Simulation summary

When GeSi7 (space group Amm2) (+0.5% uniaxial deformation along [001]) is calculated with DFT-LDA, the calculated band gap is 0.37 eV.
When SnGe2S3 (space group Cm) is calculated with DFT (PBE), the calculated smallest direct gap is 1.180 eV.
We ran DFT (PBE) on LaLuO3 (space group P3m1) (at 4 GPa) and found that its volume is 14.3 Å³ per atom.
We ran DFT-LDA on δ-titanium mononitride and found that its volume is 9.2 Å³ per atom. Experimentally, it has a volume of 9.51 Å³/atom (diffraction).
We ran DFT-LDA on titanium monosilicide (space group Cmmm) (-2.4% uniaxial deformation along [001]) (remark: doubtful) and found that its energy relative to the unstrained cell is 4.818 meV/atom.
We ran r2SCAN meta-GGA on bcc antimony and found that its density is 7.543 g/cm³, its mean distance to the nearest neighbour is 3.266 Å, its lattice constant a is 3.771 Å and its mean distance from the Sb site to its 14 nearest neighbours is 3.482 Å. Experiment gives Sb (R-3m) a density of 6.62 g/cm³ (as-cast).
When Si3Ge2Sn (space group Imm2) ((001)-plane biaxial strain: +1%) is calculated with PET-OMat-S (machine-learned potential), the energy relative to the unstrained cell is 1.530 meV/atom and the mean in-plane stress, positive in tension is 1.024 GPa.
When YCo4B (space group P6/mmm) (spins ferromagnetic) is calculated with DFT (PBEsol), the density of states within about 0.4 eV of the Fermi level is 1.135 states/eV per atom, the spin polarisation near the Fermi level is -52.86 % and the largest spin moment on one atom is 1.564 μB. Experimentally, YCo4B (P6/mmm) has an ordered moment of 0.6 μB (powder, for Co, neutron diffraction).